## ScSbSe2Te [R3m]
LDA results
atomic volume: 25.7 Å³/atom

## La2O6TiZn [R-3]
CHGNet 0.3.0 (machine-learned potential) results
atomic volume: 12.6 Å³/atom
experiment: La2O6TiZn (P21/c): volume = 12.33 Å³/atom (diffraction)

## AgIn4Ni6Pd [Pmm2], +2.25% isotropic strain within the (001) plane
GGA-PBE results
density of states within about 0.4 eV of the Fermi energy: 0.775 states/eV per atom
E_strain: 8.702 meV per atom
mean in-plane stress σ_∥ (positive = tensile): 3.428 GPa

## C3Si [Pmm2], at 8 gigapascals
PBE+D3(BJ) results
remark: doubtful
length of lattice vector b: 5.685 Å

## Ba2PCl [R-3m], +1.5% uniaxial strain along [1-100]
PET-OMat-S (machine-learned potential) results
lowest zone-center optical phonon frequency (negative if imaginary): 67.66 1/cm

## LaMnAu2 [P4/mmm], -1% biaxial strain in the (001) plane
GGA-PBEsol results
lattice parameter a: 3.299 Å
cell length c: 7.298 Å
density: 12.29 g/cm^3
mean nearest-neighbour (NN) spacing: 2.861 Å
minimum first-shell coordination distance d_min of Mn: 2.747 Å
longest Mn bond length in the first coordination shell: 2.747 Å

## BiNiO2S [P4mm]
GGA-PBE results
formation energy: -0.67 eV per atom

## AgAuZn2 [Fm-3m], +2.4% isotropic strain within the (001) plane
r²SCAN results
remark: doubtful
E_strain: -1.297 meV per atom